Simulation summary

Task: estimate the vdW-DF-cx result for BiSbS₃ (R3m) (-1.5% uniaxial strain parallel to [11̄00]).
Answer: calculated minimum vertical band gap 0.268 eV

Task: estimate the SevenNet-l3i5 (machine-learned potential) result for MnCoFe3Ni3 (P-4m2) (remark: not the ground state; without LO-TO splitting).
Answer: top zone-centre optical mode 232 cm⁻¹

Task: estimate the LDA result for Pb₂InAsO₆ (P4/mmm).
Answer: volume 12.6 Å3/atom

Task: estimate the HSE06@PBE result for Pb₂SbNbO₆ (Amm2).
Answer: calculated Eg 0.85 eV

Task: estimate the PBE+D3(BJ) result for ZrTiS4 (P-3m1) (+2.4% biaxial strain in the (0001) plane, other dimensions held) (remark: without LO-TO splitting).
Answer: top zone-centre optical mode 348 cm⁻¹

Q: What does LDA give for cubic vanadium(II) oxide ((110)-plane biaxial strain: +1.5%)?
A: The density of states within about 0.4 eV of the Fermi energy is 0.825 states/eV per atom and the largest single-site spin moment (m_max) is 1.402 μB.

Task: estimate the PBEsol result for Sn3GeO8 (C2/m) (+4.5% biaxial strain in the (010) plane).
Answer: volume 12.2 Å3/atom

Q: What does r2SCAN+D3(BJ)-ATM+SOC give for Li₂ZrTeO₆ (R3)?
A: The volume is 10.6 Å3/atom.
Experimentally, Li2ZrTeO6 (R3) has a volume of 10.69 Å³/atom (diffraction).

Task: estimate the PBE result for Ga₄As₃P (P4̄3m) (with the lattice vectors of Al₄As₃P).
Answer: directionally averaged hole effective mass (harmonic mean) 0.084 m_e

Task: estimate the rVV10 result for TaNbC₂ (Imma) (remark: doubtful: it includes the strain energy of another functional's geometry).
Answer: relative energy E_rel (reference: R3̄m ordering) 2.479 meV atom⁻¹

Q: What does LDA+SOC give for B2 RuAl (Pm-3m) (+2.4% uniaxial strain along [001])?
A: The calculated Eg is 0.00 eV.
As measured, unstrained RuAl (Pm-3m) has a band gap of 0 eV (metallic, no gap).

Q: What does WC give for PbCd₂SSe₂ (P3̄m1) ((0001)-plane biaxial strain: +1.2%)?
A: The minimum optical phonon frequency ω_min at the Γ point (imaginary modes negative) is 62.43 cm⁻¹.

Q: What does PBE+D3(BJ) give for Al₃AsSb₂ (Imm2)?
A: The ΔHf is -0.18 eV per atom.

Q: What does r2SCAN+D3(BJ) give for ZrTiS₃Se (P3m1) (+1% uniaxial strain parallel to [112̄0])?
A: The avg. transverse strain εT is -0.190 %.

Q: What does PBEsol give for SnWO₅ (I4mm)?
A: The calculated minimum vertical band gap is 2.078 eV.

Task: estimate the r²SCAN result for RuCuAl (F-43m) (+3% biaxial strain in the (111) plane).
Answer: energy relative to the unstrained structure 7.570 meV atom⁻¹ and average in-plane normal stress (+ tensile, − compressive) 2.792 GPa

Task: estimate the AM05 result for CdSnSbCl (Amm2).
Answer: density of states within about 0.2 eV of the Fermi energy 0.294 states/eV per atom and average Fermi velocity 7.565 10⁵ m/s

Q: What does r²SCAN give for ZrSiO₄ (zirconium(IV) silicate) (P3̄m1)?
A: The volume is 22.4 Å3/atom.
In the lab, ZrSiO4 (I41/amd) shows a volume of 10.90 Å³/atom (diffraction).

Q: What does LDA give for ScTaO4 (P-4m2) (on the lattice of YTaO4)?
A: The average nearest-neighbor distance ⟨dNN⟩ is 2.022 Å and the avg. NN distance at the Sc site (8 neighbors) is 2.274 Å.

Task: estimate the RPBE result for 4H-carborundum (initial structure: P63mc, variant 2) (remark: doubtful: it includes the strain energy of another functional's geometry).
Answer: energy relative to the P3m1 phase 0.01 meV atom⁻¹

Q: What does PET-OMat-S (machine-learned potential) give for Ni₃Ag₃Sn₂ (P4̄m2) ((110)-plane biaxial strain: -3%)?
A: The volume is 15.8 Å3/atom.

Q: What does PBE give for W₃MoGeSi₇ (I4mm)?
A: The volume is 13.9 Å3/atom.

Q: What does PBEsol give for SiGa (F4̄3m)?
A: The volume is 21.7 Å3/atom.

Q: What does PBE+U give for Eu5Al2Sb6 (Pbam)?
A: The volume is 32.4 Å3/atom.

Task: estimate the PBEsol result for Zr3Mo2N5 (R-3m) (-1.5% biaxial strain in the (0001) plane, other dimensions held).
Answer: density of states within about 0.2 eV of the Fermi energy 0.458 states/eV per atom, energy relative to the unstrained structure 10.96 meV atom⁻¹ and average in-plane normal stress (+ tensile, − compressive) -10.67 GPa

Task: estimate the PBE result for MnFe2CoNi2 (P2/m) (-0.8% uniaxial strain along [010]).
Answer: calculated Eg 0.00 eV

Q: What does MACE-MPA-0 (machine-learned potential) give for Ni₄GeSi₃ (P2₁)?
A: The bulk modulus B0 is 157 GPa.

Task: estimate the HSE06 result for a sheet of AsSbSeTe2.
Answer: calculated Eg 0.92 eV

Task: estimate the MACE-MPA-0 (machine-learned potential) result for CeRhCd₂In₃ (P4̄m2).
Answer: ΔHf -0.33 eV per atom

Task: estimate the PET-OMat-S (machine-learned potential) result for Sc₂ZnPb (P4/mmm) (+1.5% uniaxial strain parallel to [100]) (remark: without LO-TO splitting).
Answer: top zone-centre optical mode 215 cm⁻¹

Task: estimate the PET-OMat-S (machine-learned potential) result for MgZn₄S₅ (R3m).
Answer: ΔHf -0.93 eV per atom

Task: estimate the PBE result for MgCdTe2 (P-4m2).
Answer: volume 35.3 Å3/atom